Within r2SCAN meta-GGA, the (100) surface of Si2CGe [Pmn21] (8.4 Å film) is found to have a conduction band minimum below the vacuum level of 4.60 eV.
Within DFT (PBE), the (112̄0) surface of NaNbO₃ [R3c, no. 161] (5.5 Å thick) is found to have a conduction band minimum below the vacuum level of 2.44 eV.
In the lab, GeSe (Pnma) shows an electron affinity of 4.27 eV (ionisation energy less the band gap). Within DFT-LDA, a two-dimensional (2D) nanosheet of orthorhombic GeSe (N = 2 layers) is found to have a conduction band minimum below the vacuum level of 4.06 eV.
Experimentally, BN (cubic, F-43m) has an electron affinity of -0.3 eV. A two-dimensional (2D) nanosheet of BN [P6̄m2, no. 187] (N = 2 layers) was studied in HSE06@PBE (remark: doubtful), where its conduction band minimum below the vacuum level equals 0.96 eV.
A two-dimensional (2D) nanosheet of ZrSnS₄ [P2/m, no. 10] (1-layer) was studied in HSE06 hybrid DFT, where its conduction band minimum below the vacuum level equals 6.04 eV.
A two-dimensional (2D) nanosheet of MgBrI [P3m1, no. 156] (1-layer) was studied in r2SCAN meta-GGA, where its conduction band minimum below the vacuum level equals 2.16 eV.
Experimentally, Cu2O (cuprite, Pn-3m) has an electron affinity of 3.1 eV (300 K, approximate). Within DFT-LDA, the (111) surface of cuprite (Cu₂O) (9.7 Å thick) is found to have a conduction band minimum below the vacuum level of 4.50 eV.
A two-dimensional (2D) nanosheet of Ga₂TeSe [P3m1, no. 156] (N = 2 layers) was studied in PBE+D3, where its conduction band minimum below the vacuum level equals 3.90 eV.
The (112̄0) surface of CaCd₂P₂ [P3̄m1, no. 164] (6.5 Å thick) was studied in DFT (PBE), where its conduction band minimum below the vacuum level equals 4.03 eV.
The (100) surface of In₂PBr [Pmn2₁, no. 31] (8.3 Å thick) was studied in DFT (PBEsol), where its conduction band minimum below the vacuum level equals 4.49 eV.
Within PBE+D3(BJ), a two-dimensional (2D) nanosheet of Sn₅S₃Se₇ [Cm, no. 8] (1-layer) (remark: doubtful) is found to have a conduction band minimum below the vacuum level of 5.23 eV.
The (112̄0) surface of CdZnO₂ [P3m1, no. 156] (5.1 Å thick) was studied in DFT (PBEsol), where its conduction band minimum below the vacuum level equals 4.71 eV.